First-principles data

With SOGGA, we obtain for cubic ReO3 (Pm-3m) (remark: without LO-TO splitting) an ω_max(Γ) of 728 cm⁻¹.

Calculations on ZnAgPO₄ (I4̄) with SevenNet-0 (machine-learned potential) (remark: without LO-TO splitting) yield an ω_max(Γ) of 953 cm⁻¹.

Calculations on NiLaN (P4₂/mmc) with DFT-PBEsol (remark: without LO-TO splitting) yield an ω_max(Γ) of 697 cm⁻¹.

With DFT (r2SCAN), we obtain for Al₂InP₃ (Imm2) (at 2 GPa) (remark: without LO-TO splitting) an ω_max(Γ) of 458 cm⁻¹.

With DFT (r2SCAN), we obtain for B1 CaO (+1.8% shear strain between [110] and [001]) (remark: without LO-TO splitting) an ω_max(Γ) of 285 cm⁻¹. Measurements on unstrained CaO (Fm-3m) find a highest zone-centre phonon of 311 cm⁻¹.

Calculations on CGeSi₄ (P3m1) with DFT (r2SCAN) (remark: without LO-TO splitting) yield an ω_max(Γ) of 745 cm⁻¹.

With hybrid DFT (HSE06), we obtain for MoLuO₄F (P1̄) (remark: without LO-TO splitting) an ω_max(Γ) of 1008 cm⁻¹.

Calculations on InTi₃ (I4/mmm) (-1% uniaxial strain along [001]) with hybrid DFT (HSE06) (remark: without LO-TO splitting) yield an ω_max(Γ) of 281 cm⁻¹.

With DFT (LDA), we obtain for Ga₂AgLiS₄ (I4̄2m) (-1.2% biaxial strain in the (001) plane) (remark: without LO-TO splitting) an ω_max(Γ) of 456 cm⁻¹.

With PET-MAD-S 1.6 (machine-learned potential), we obtain for hexagonal WC (P6̄m2) (+3% biaxial strain in the (11-20) plane, other dimensions held) (remark: without LO-TO splitting) an ω_max(Γ) of 548 cm⁻¹.

Calculations on ZnHg₂CdTe₄ (P4̄m2) with DFT (r2SCAN) (remark: without LO-TO splitting) yield an ω_max(Γ) of 172 cm⁻¹.

With DFT (r2SCAN), we obtain for HfSc₂MgO₆ (R3) (remark: without LO-TO splitting) an ω_max(Γ) of 676 cm⁻¹.